Calculated properties

Crystal  Symmetry  Case  experiment  Functional  Calculated band gap [eV]
Pb4SnS2Se3  R-3m  -  -  HSE06  0.55
IrNi7  Fm-3m  -1.5% [001] uniaxial strain  -  PBEsol  0.00
BaHgZn2  R3m  -  -  HISS  0.00
Be2Zn5S7  R3m  -  -  GW (G0W0 from r2SCAN)  3.96
tungsten oxytetrafluoride (WOF4)  C2/c  constrained to the ReOF4 lattice  -  HSE06  6.20
Ag2Sc2Te3Se  Pc  -  -  r2SCAN0  3.25
C6N6Se3  P2_1  pressurized to 2 GPa  -  PBE0  1.93
MnFe5Pt2  I4/mmm  -  -  LAK  0.00
Sc5Pt4Ga  P4/mmm  -  -  r²SCAN  0.00
C8H19AlCl2N2  P2_1  -  -  DD-RSH-CAM+SOC  7.78
BaMgAg2Al  I-4m2  +1% [110] uniaxial strain  -  r²SCAN  0.00
Sr2TeSe2  I4/mmm  pressurized to 3 GPa  -  r²SCAN  1.11
MoIr3Pt4  I4/mmm  constrained to the MoCo3Pt4 lattice  -  vdW-DF  0.00
Hg3Bi2S2Cl8  C2/m  -  optical gap = 3.26 eV (at an unstated temperature, by optical measurement)  HSE06@PBE  4.02
CaAg2SnTe4  I-42m  -  -  DD-RSH-CAM  1.50
Fe3Ir3Co8  Cmmm  -3% [010] uniaxial strain  -  PBEsol+DMFT  0.00